Simulation summary

With PBEsol, we obtain for VSr3O4 (Pm-3m) a transverse sound velocity v_t of the polycrystalline aggregate of 3.557 km/s and a Debye temperature Θ_D from the average sound velocity of 476.0 K. Calculations on TiSiO4 (Pmn21) with PBEsol yield a transverse sound velocity v_t of the polycrystalline aggregate of 5.897 km/s and a Debye temperature Θ_D from the average sound velocity of 933.8 K. Calculations on Mo (Im-3m) with PBEsol (remark: doubtful) yield a transverse sound velocity v_t of the polycrystalline aggregate of 3.497 km/s and a Debye temperature Θ_D from the average sound velocity of 468.1 K. As measured, it has a transverse speed of sound of 3.487 km/s (298 K, quasi-isotropic) and a Debye temperature of 460 K (bcc). With LDA, we obtain for SnSi7 (Pmm2) a transverse sound velocity v_t of the polycrystalline aggregate of 4.336 km/s and a Debye temperature Θ_D from the average sound velocity of 518.4 K. With PBEsol, we obtain for GeCO4 (F-43m) (remark: doubtful: two programs disagree under PBEsol) a transverse sound velocity v_t of the polycrystalline aggregate of 3.221 km/s and a Debye temperature Θ_D from the average sound velocity of 441.3 K. With SevenNet-0 (machine-learned potential), we obtain for InScSi2O7 (C2/c) a transverse sound velocity v_t of the polycrystalline aggregate of 3.888 km/s and a Debye temperature Θ_D from the average sound velocity of 564.1 K. Calculations on Sn (Cmmm) with PBEsol yield a transverse sound velocity v_t of the polycrystalline aggregate of 1.395 km/s and a Debye temperature Θ_D from the average sound velocity of 154.7 K. Experiment gives Sn (I41/amd) a transverse speed of sound of 1.67 km/s (polycrystal, 295 K) and a Debye temperature of 200 K (calorimetric, limit T to 0 K). Calculations on Ge (Ia-3) with PET-OMAD-S (machine-learned potential) yield a transverse sound velocity v_t of the polycrystalline aggregate of 2.283 km/s and a Debye temperature Θ_D from the average sound velocity of 275.3 K. Experimentally, Ge (Fd-3m) has a transverse speed of sound of 3.18 km/s (298 K, quasi-isotropic). Experimentally, Ge (phase not stated) has a Debye temperature of 374 K (listed as high-temperature value).